When unstrained SnNi3 (Pm-3m) is measured, the volume is 13.03 Å³/atom (diffraction). Cu3Au-type SnNi₃ (-0.8% axial strain in the [001] direction) was studied in SCAN+rVV10, where its V/N equals 12 Å³/atom.